We ran r2SCAN meta-GGA on Al5Ga3Sb7As [R3m] and found that its crystallographic density Dx is 4.638 g/cm^3, its ⟨dNN⟩ is 2.626 Å, its unit-cell edge length a is 4.318 Å, its cell length c is 84.58 Å and its mean bond length between the Sb site and its 4 nearest neighbours is 2.656 Å.

We ran rev-vdW-DF2 on β-H2CoO2 and found that its crystallographic density Dx is 4.000 g/cm^3, its ⟨dNN⟩ is 1.202 Å, its unit-cell edge length a is 3.118 Å, its cell length c is 4.583 Å and its mean bond length between the Co site and its 6 nearest neighbours is 2.092 Å. Experimentally, it has a density of 3.81 g/cm³ (β, C6 type) and a = 3.173, c = 4.64 Å (β, CdI2 type, X-ray diffraction).

When gamma-Si3N4 [Fd-3m] (-1.6% uniaxial strain along [110]) is calculated with HSE06 hybrid DFT, the crystallographic density Dx is 4.115 g/cm^3, the ⟨dNN⟩ is 1.788 Å, the minimum first-shell distance around N is 1.755 Å, the longest N–X distance (X = first-shell neighbor) is 1.878 Å and the average strain perpendicular to the loading direction is 0.259 %. Experimentally, unstrained Si3N4 (γ (cubic spinel), Fd-3m) has a density of 4.012 g/cm³ (polycrystal).

When NbPt intermetallic [Pnma] is calculated with DFT (PBEsol), the crystallographic density Dx is 14.72 g/cm^3, the ⟨dNN⟩ is 2.641 Å, the unit-cell edge length a is 10.64 Å, the cell length b is 4.374 Å, the cell length c is 5.585 Å and the average distance from the Pt site to its first coordination shell is 2.853 Å.

We ran rVV10 on tantalum(IV) oxide (TaO2) [R-3m] and found that its crystallographic density Dx is 9.302 g/cm^3, its ⟨dNN⟩ is 2.096 Å, its unit-cell edge length a is 3.088 Å, its cell length c is 27.62 Å and its mean bond length between the O site and its 3 nearest neighbours is 2.096 Å. Experimentally, TaO2 (phase not stated) has a density of 10 g/cm³ (tetragonal).

When InB3P4 [P-4m2] is calculated with r2SCAN meta-GGA, the crystallographic density Dx is 3.886 g/cm^3, the ⟨dNN⟩ is 2.063 Å, the unit-cell edge length a is 3.373 Å, the cell length c is 10.18 Å and the mean bond length between the B site and its 4 nearest neighbours is 2.013 Å.

We ran r2SCAN meta-GGA on CoNiV2Sb4 (cobalt nickel vanadium antimonide) [P312] and found that its crystallographic density Dx is 7.540 g/cm^3, its ⟨dNN⟩ is 2.647 Å, its unit-cell edge length a is 6.870 Å and its cell length c is 11.42 Å.

We ran r2SCAN meta-GGA on Hf3ScBi2 intermetallic [P-4m2] and found that its crystallographic density Dx is 11.63 g/cm^3, its ⟨dNN⟩ is 3.000 Å, its unit-cell edge length a is 4.319 Å, its cell length c is 7.643 Å and its mean bond length between the Bi site and its 9 nearest neighbours is 3.079 Å.

When PuGa intermetallic [P4/mmm] is calculated with DFT (PBEsol) (remark: not the ground state), the crystallographic density Dx is 13.18 g/cm^3, the ⟨dNN⟩ is 2.987 Å, the unit-cell edge length a is 2.987 Å, the cell length c is 4.431 Å and the shortest interatomic distance involving Ga is 2.987 Å.

We ran DFT (PBEsol) on FrNa2Ag3Sb2 (francium sodium silver antimonide) [R-3m] and found that its crystallographic density Dx is 5.886 g/cm^3, its ⟨dNN⟩ is 3.018 Å, its unit-cell edge length a is 5.800 Å, its cell length c is 24.29 Å and its mean bond length between the Na site and its 14 nearest neighbours is 3.597 Å.

We ran r2SCAN meta-GGA on ZrNiGe2 (zirconium nickel germanide) [P4/nmm] and found that its crystallographic density Dx is 7.589 g/cm^3, its ⟨dNN⟩ is 2.561 Å, its unit-cell edge length a is 3.798 Å, its cell length c is 8.953 Å and its mean bond length between the Ni site and its 4 nearest neighbours is 2.365 Å.

We ran DFT (PBEsol) on RbNiSe2 (rubidium nickel selenide) [C2/c] and found that its crystallographic density Dx is 4.896 g/cm^3, its ⟨dNN⟩ is 2.547 Å, its unit-cell edge length a is 7.001 Å, its cell length b is 11.15 Å, its cell length c is 5.735 Å and its lattice parameter β (conventional cell) is 113.8 deg.

We ran DFT (PBEsol) on SnMg3SeTe3 [R3m] and found that its crystallographic density Dx is 5.237 g/cm^3, its ⟨dNN⟩ is 2.911 Å, its unit-cell edge length a is 4.183 Å, its cell length c is 41.01 Å and its mean bond length between the Mg site and its 6 nearest neighbours is 2.929 Å.

When uranium monobismuthide (UBi) [Fm-3m] is calculated with DFT (PBEsol), the crystallographic density Dx is 12.19 g/cm^3, the ⟨dNN⟩ is 3.122 Å, the unit-cell edge length a is 6.244 Å and the mean bond length between the Bi site and its 6 nearest neighbours is 3.122 Å. Experiment gives UBi (Fm-3m) a density of 11.52 g/cm³ (sodium chloride structure) and a = 6.36 Å (NaCl type, x-ray diffraction).

When Mo6CoMn2Ni3 intermetallic [P4mm] is calculated with DFT (PBEsol), the crystallographic density Dx is 9.856 g/cm^3, the ⟨dNN⟩ is 2.600 Å, the unit-cell edge length a is 2.604 Å, the cell length c is 22.88 Å and the mean bond length between the Mo site and its 12 nearest neighbours is 2.635 Å.

When SrPdGa [P-62m] is calculated with DFT (PBEsol), the crystallographic density Dx is 6.794 g/cm^3, the ⟨dNN⟩ is 2.850 Å, the unit-cell edge length a is 7.235 Å, the cell length c is 4.266 Å and the mean bond length between the Ga site and its 12 nearest neighbours is 3.093 Å.

We ran DFT (PBEsol) on Ni4AgCuAl2 intermetallic [R-3m] and found that its crystallographic density Dx is 8.003 g/cm^3, its ⟨dNN⟩ is 2.428 Å, its unit-cell edge length a is 4.057 Å, its cell length c is 20.10 Å and its mean bond length between the Ni site and its 14 nearest neighbours is 2.660 Å.

We ran r2SCAN meta-GGA on In3Al4AsBi6 [R3m] and found that its crystallographic density Dx is 6.324 g/cm^3, its ⟨dNN⟩ is 2.756 Å, its unit-cell edge length a is 4.552 Å, its cell length c is 78.20 Å and its mean bond length between the Bi site and its 4 nearest neighbours is 2.804 Å.

We ran r2SCAN meta-GGA on In4PAsSb2 [C2] and found that its crystallographic density Dx is 5.423 g/cm^3, its ⟨dNN⟩ is 2.676 Å, its unit-cell edge length a is 8.884 Å, its cell length b is 25.09 Å, its cell length c is 6.282 Å and its lattice parameter β (conventional cell) is 135.0 deg.

We ran r2SCAN meta-GGA on TaNb4 intermetallic [C2/m] and found that its crystallographic density Dx is 10.18 g/cm^3, its ⟨dNN⟩ is 2.842 Å, its unit-cell edge length a is 13.67 Å, its cell length b is 4.674 Å, its cell length c is 2.848 Å and its lattice parameter β (conventional cell) is 98.03 deg.

When TaSiNi12Ga2 [I4/mmm] is calculated with r2SCAN meta-GGA, the crystallographic density Dx is 9.803 g/cm^3, the ⟨dNN⟩ is 2.472 Å, the unit-cell edge length a is 5.048 Å, the cell length c is 13.99 Å and the mean bond length between the Si site and its 12 nearest neighbours is 2.478 Å.

When PbSn2HgS4 (lead tin mercury sulfide) [Cmmm] is calculated with r2SCAN meta-GGA, the crystallographic density Dx is 6.665 g/cm^3, the ⟨dNN⟩ is 2.855 Å, the unit-cell edge length a is 8.120 Å, the cell length b is 11.64 Å, the cell length c is 4.078 Å and the mean bond length between the S site and its 6 nearest neighbours is 2.889 Å.

We ran HSE06 hybrid DFT on TlAlW2O8 [P-3m1] and found that its crystallographic density Dx is 5.819 g/cm^3, its ⟨dNN⟩ is 1.891 Å, its unit-cell edge length a is 5.585 Å, its cell length c is 7.680 Å and its mean bond length between the Tl site and its 20 nearest neighbours is 3.467 Å.

When magnesium metavanadate (MgV2O6) [C2/m] is calculated with DFT (PBEsol), the crystallographic density Dx is 3.118 g/cm^3, the ⟨dNN⟩ is 1.737 Å, the unit-cell edge length a is 9.866 Å, the cell length b is 3.463 Å, the cell length c is 6.998 Å and the lattice parameter β (conventional cell) is 98.18 deg. In the lab, it shows a = 9.28, b = 3.501, c = 6.731 Å (powder, X-ray diffraction, on the paper's own axes).

We ran r2SCAN meta-GGA on Sc5Ir6Al intermetallic [Immm] and found that its crystallographic density Dx is 12.14 g/cm^3, its ⟨dNN⟩ is 2.719 Å, its unit-cell edge length a is 4.492 Å, its cell length b is 6.341 Å, its cell length c is 13.49 Å and its average distance from the Sc site to its first coordination shell is 2.888 Å.

We ran r2SCAN meta-GGA on Ba4Hf3O10 (barium hafnium oxide) [I4/mmm] and found that its crystallographic density Dx is 7.929 g/cm^3, its ⟨dNN⟩ is 2.247 Å, its unit-cell edge length a is 4.162 Å, its cell length c is 30.11 Å and its mean bond length between the Hf site and its 6 nearest neighbours is 2.083 Å.

We ran r2SCAN meta-GGA on SiGe3 [R3m] and found that its crystallographic density Dx is 4.633 g/cm^3, its ⟨dNN⟩ is 2.417 Å, its unit-cell edge length a is 3.965 Å, its cell length c is 38.85 Å and its mean bond length between the Si site and its 4 nearest neighbours is 2.415 Å.

When VMoS4 (vanadium molybdenum sulfide) [C2/m] is calculated with rVV10, the crystallographic density Dx is 4.260 g/cm^3, the ⟨dNN⟩ is 2.388 Å, the unit-cell edge length a is 24.45 Å, the cell length b is 3.220 Å, the cell length c is 5.596 Å and the lattice parameter β (conventional cell) is 103.2 deg.

We ran r2SCAN meta-GGA on ZrTi2V [P4/mmm] and found that its crystallographic density Dx is 5.575 g/cm^3, its ⟨dNN⟩ is 2.767 Å, its unit-cell edge length a is 3.257 Å, its cell length c is 6.678 Å and its mean bond length between the V site and its 8 nearest neighbours is 2.680 Å.

When TeS [P63mc] is calculated with DFT (PBEsol), the crystallographic density Dx is 3.449 g/cm^3, the ⟨dNN⟩ is 2.614 Å, the unit-cell edge length a is 4.399 Å, the cell length c is 9.172 Å and the shortest interatomic distance involving Te is 2.614 Å.

When K2MgZrSe3S [C2/m] (C2/m order with 50% unlike pairs) is calculated with HSE06 hybrid DFT, the crystallographic density Dx is 3.761 g/cm^3, the ⟨dNN⟩ is 2.799 Å, the unit-cell edge length a is 13.70 Å, the cell length b is 7.943 Å, the cell length c is 8.771 Å and the lattice parameter β (conventional cell) is 121.1 deg.

We ran DFT (PBEsol) on Mo5Ir intermetallic [Amm2] and found that its crystallographic density Dx is 12.21 g/cm^3, its ⟨dNN⟩ is 2.642 Å, its unit-cell edge length a is 4.568 Å, its cell length b is 2.642 Å, its cell length c is 15.15 Å and its mean bond length between the Mo site and its 12 nearest neighbours is 2.794 Å.